Calculated properties

| Compound | Space group | Case | Theory | Remark | Result | experiment |
|---|---|---|---|---|---|---|
| cubic Mo3SiC4 | #215 | - | PET-OMat-S (machine-learned potential) | - | bulk modulus 217 GPa | - |
| trigonal CdSiNSb | #156 | (11-20) surface plane, 7.8 Å thick film | hybrid DFT (HSE06) | - | electron affinity 3.46 eV | - |
| orthorhombic SnTiS4 | #74 | (110) surface plane, 12.5 Å thick film | PET-OMAD-S (machine-learned potential) | - | surface energy 0.37 J/m2 | - |
| orthorhombic TaTiSi4 | #38 | Ge substituting for Si (Ge_Si) (site 3 of 4), x_Ge = 12.5% | rev-vdW-DF2 | - | density of states within about 0.4 eV of the Fermi level 0.420 states/eV per atom | - |
| monoclinic Al5In3P8 | #8 | Ga substituting for Al (Ga_Al) (site 4 of 5), 1 out of 10 | HSE06@PBE | - | calculated widest gap near the Fermi level 2.170 eV; calculated gap between filled and empty levels 2.170 eV | - |
| coloradoite (HgTe) | - | Cu substituting for Hg (Cu_Hg), 1 out of 16 | LDA+U | - | calculated gap between filled and empty levels 0.000 eV | - |
| hexagonal AgSrAs | #194 | (11-20) surface plane, 6.7 Å thick film | DFT (LDA) | - | work function 4.26 eV | - |
| rock-salt MgO | - | (110) surface plane, 17.9 Å thick film | PBE+D3 | - | electron affinity 2.42 eV | MgO (rocksalt, Fm-3m): electron affinity = 0.85 eV (300 K) |
| trigonal Al6SbAs5 | #157 | neutral As monovacancy (V_As) (site 2 of 2), supercell size: 36 atoms | hybrid DFT (HSE06) | doubtful | calculated widest gap near the Fermi level 0.950 eV; net spin moment of the cell 1 μB | - |
| Be2Cr | P63/mmc | (10-10) surface, 10.9 Å film | DFT (PBE) | doubtful | mean distance to the nearest neighbour 2.169 Å; distance between the film's outermost nuclei 9.808 Å; shortest distance between two atoms 2.010 Å | - |
| monoclinic TiHf2S6 | #12 | two-dimensional crystal, 2L | PBE+D3(BJ) | - | electron affinity 5.61 eV | - |
| orthorhombic IrSbTe | #29 | (100) surface plane, 12.8 Å thick film | revPBE | - | calculated band gap 0.21 eV | - |
| tetragonal PdIrGe | #129 | - | DFT (PBEsol) | - | density of states within about 0.4 eV of the Fermi level 0.720 states/eV per atom | - |
| trigonal Ge2SbAlTe5 | #156 | - | revTPSS | - | calculated gap between filled and empty levels 0.022 eV | - |
| Zr2Ti3MoN6 | Cm | - | PET-OMat-S (machine-learned potential) | - | energy of formation -1.51 eV/atom | - |
| W2GeSi3 | Amm2 | (010) surface, 11.5 Å film | DFT (PBE) | - | work function 4.34 eV | - |
| TaW2 | Fmmm | (001) surface, 13.5 Å film | DFT (PBE) | doubtful: it includes the strain energy of another functional's geometry | surface energy 3.33 J/m2 | - |
| orthorhombic PdCo3 | #44 | - | DFT (PBEsol) | - | energy of formation 0.08 eV/atom | - |
| tetragonal Pd16SbPI2 | #82 | - | DFT (LDA) | doubtful: it includes the strain energy of another functional's geometry | energy of mixing from Pd8PI and Pd8SbI in the P-4 structure 7.271 meV/atom | - |
| hexagonal V3Ta2Si | #194 | (10-10) surface plane, 4.3 Å thick film | PET-MAD-S 1.6 (machine-learned potential) | - | surface energy 3.11 J/m2 | - |
| orthorhombic tridymite (SiO2) | #20 | (110) surface plane, 8.7 Å thick film | HSE06@PBE | - | calculated smallest direct gap 7.164 eV | bulk SiO2 (P42/mnm): optical gap = 8.75 eV (single crystal, 290 K, optical absorption threshold) |
| trigonal Ga3In9Se9Te2S | #157 | - | PBE+D3(BJ) | - | volume 28.8 Å³/atom | - |
| Al2TeSe | R3m | sheet, 4 layers | SevenNet-l3i5+D3(BJ) (machine-learned potential) | - | cleavage energy 0.24 J/m2 | - |
| trigonal Ga3InSe3S | #156 | Sn substituting for In (Sn_In), 1 out of 4 | DFT (LDA) | doubtful: it includes the strain energy of another functional's geometry | substitution energy 1.22 eV | - |
| Fe2P-type Pd2Ge | - | - | DFT (PBE) | - | density of states within about 0.4 eV of the Fermi level 0.256 states/eV per atom | - |
| B33 NiZr | #63 | (001) surface plane, 10.2 Å thick film | DFT (PBE) | - | density of states within about 0.2 eV of the Fermi level 0.898 states/eV per atom | - |
| tetragonal RuMnLaSi2 | #119 | (100) surface plane, 4.1 Å thick film | WC | - | work function 3.33 eV | - |
| monoclinic ReTaS4 | #6 | - | hybrid DFT (HSE06) | - | calculated band gap 1.12 eV | - |
| pyrophanite (MnTiO3) | R-3 | neutral Mn vacancy, 40-atom cell | revTPSS | - | net spin moment of the cell 3.007 μB; largest spin moment on one atom 4.317 μB | - |
| rhombohedral SnSiGe2 | #160 | neutral Si monovacancy (V_Si), relative to the pure elements, supercell of 28 atoms | PW91 | doubtful: it includes the strain energy of another functional's geometry | defect formation energy 0.22 eV | - |
| hexagonal Ni2SSe | #187 | - | DFT (PBE) | - | elastic constant C13 95.37 GPa; elastic constant C33 180.8 GPa; elastic constant C44 3.37 GPa; Poisson's ratio (Hill average) 0.452 | - |
| Cs2Os4O11N | P1 | far pair | r2SCAN+SOC | - | density of states within about 0.4 eV of the Fermi level 0.497 states/eV per atom | - |